Calculated properties

In the lab, Cu3Pt (Pm-3m) shows a formation enthalpy of -43.2 kJ/mol. When the Cu-Pt compound Cu₃Pt (No. 166) is calculated with r2SCAN, the formation energy per atom is -0.05 eV/atom.
When MgCdTe2 (Pmc21) is calculated with mBEEF, the formation energy per atom is -0.79 eV/atom.
When C4 Ge1 Si6 Sn1 (No. 8) is calculated with PET-MAD-S 1.6 (machine-learned potential), the formation energy per atom is 0.48 eV/atom.
When lithium mercury gallium telluride (LiHg₂GaTe₄) (No. 121) is calculated with MACE-MPA-0 (machine-learned potential), the formation energy per atom is -0.41 eV/atom.
We ran PET-OMAD-S (machine-learned potential) on CaMg2Bi2 (P-3m1) and found that its formation energy per atom is -0.58 eV/atom.
When Cd1 Pb6 S1 Te6 (No. 160) is calculated with HSE06, the formation energy per atom is -0.46 eV/atom.
When Mn2SnS4 (Cmmm) is calculated with AM05 (remark: doubtful: it includes the strain energy of another functional's geometry), the formation energy per atom is -0.38 eV/atom.
We ran AM05 on the Sc-Au-Al compound Sc₂AuAl₃ (No. 25) (remark: doubtful: it includes the strain energy of another functional's geometry) and found that its formation energy per atom is -0.59 eV/atom.